compound & space group & method & volume [Å³ per atom] & lab value \\
\hline
Ba1 Ce1 N2 & R$\bar{3}$m & GGA-PBE & 18.9 & - \\
dicesium selenide (Cs$_{2}$Se) & P4$_{2}$/mnm & r2SCAN+rVV10 & 58.9 & - \\
Ba1 I4 Mn1 & I4$_{1}$/amd & r2SCAN+U & 48.9 & - \\
Cr2 Cs2 Pt1 S4 & Fmmm & GGA-PBE & 28.1 & - \\
MgTiMo2O6 & Imm2 & HSE06 & 11.3 & - \\
K2 Pd1 Se2 & Immm & r²SCAN & 27.1 & - \\
CaZn2N2 & P63/mmc & r²SCAN & 12.3 & - \\
Cl5 Sc1 Sr1 & P2$_{1}$/c & r²SCAN & 28.1 & - \\
Fe2 Ge1 & P6/mmm & r²SCAN & 14.7 & - \\
Al1 Eu2 O6 Ta1 & Fm$\bar{3}$m & HSE06 & 11.8 & - \\
MnTaO3F & Pc & r2SCAN+U & 12.2 & - \\
lithium osmate (LiOsO$_{3}$) & C2/m & r²SCAN & 11.3 & - \\
antiferroelectric sodium cyanide & - & GGA-PBE & 16.6 & - \\
Cu1 Eu1 & Pnma & r²SCAN & 24.8 & - \\
calcium dihydride (CaH$_{2}$) & Fm$\bar{3}$m & r2SCAN+rVV10 & 13.1 & CaH2 (Pnma): volume = 12.23 Å³/atom (293 K, diffraction) \\
CaMgSi2O4(OH)4 & P1 & r2SCAN+rVV10 & 9.3 & - \\
Ni1 Sr6 Zn3 & C2/m & r²SCAN & 35.2 & - \\
magnesite (magnesium carbonate) & - & r2SCAN+U & 9.3 & volume = 9.32 Å³/atom (diffraction) \\
Ag1 Au3 Sn1 & P2$_{1}$3 & r²SCAN & 19.4 & - \\
Al2 Fe2 Mo2 O13 & P312 & r²SCAN & 12.0 & - \\
O6 Re1 Sr2 V1 & Fm$\bar{3}$m & r²SCAN & 12.0 & - \\
Ca2 I6 In1 Rb1 & P2$_{1}$/m & r2SCAN+rVV10 & 40.0 & - \\
Ra2InO3Cl & P4/nmm & r²SCAN & 20.5 & - \\
Fe2 O4 Y1 & P2$_{1}$/m & r2SCAN+U & 12.6 & - \\
Bi5 O12 Re2 & C2/m & GGA-PBEsol & 14.4 & - \\
C2 Mo2 V1 & R$\bar{3}$m & r²SCAN & 11.0 & - \\
molybdenum iron boride (Mo$_{2}$FeB$_{2}$) & Immm & r²SCAN & 10.4 & Mo2FeB2 (P4/mbm): volume = 10.60 Å³/atom (diffraction) \\
Be5 Mn1 & F$\bar{4}$3m & r²SCAN & 8.8 & - \\
Al1 I4 Nb1 Se4 & P$\bar{1}$ & r2SCAN+rVV10 & 35.0 & - \\
Cu4 O9 Rb5 & Immm & r²SCAN & 19.9 & - \\
alpha-strontium manganese trioxide & P6$_{3}$/mmc & HSE06 & 11.6 & volume = 11.64 Å³/atom (diffraction) \\
wurtz-kesterite Li$_{2}$CoSnS$_{4}$ & - & r²SCAN & 21.2 & volume = 21.15 Å³/atom (296 K, diffraction) \\